Computed values

formula	space group	system	functional	result	experiment
RuRh	R-3m	(11-20) surface, 4.0 Å film	r²SCAN	work function φ 4.4 eV	-
2H-WSSe	No. 186	freestanding sheet, 2 layers	PET-MAD-S 1.6+D3(BJ) (machine-learned potential)	cleavage energy 0.5 J/m²	-
Pt2SSe2Te	No. 6	P incorporated on the Se sublattice (site 1 of 2), 1 in 8	PBE+D3(BJ)	lattice parameter a 4.887 Å; cell parameter along the b axis 3.787 Å; c 6.553 Å; average distance from the dopant site to its 3 nearest neighbors 2.442 Å; relative change in volume per atom -1.181 %	-
ZrS2	No. 14	-	PET-OMat-S (machine-learned potential)	formation energy from the elements -1.5 eV/atom	ZrS2 (P-3m1): formation enthalpy = -573 kJ/mol (powder, assessed value from the OECD NEA thermochemical review)